How well do first-principles methods describe C5H4Cl2Cu3N3 (P21/m)?

Volume: calculated: r²SCAN+rVV10 12.11 Å³/atom | expt.: 12.80 Å³/atom (293 K, diffraction)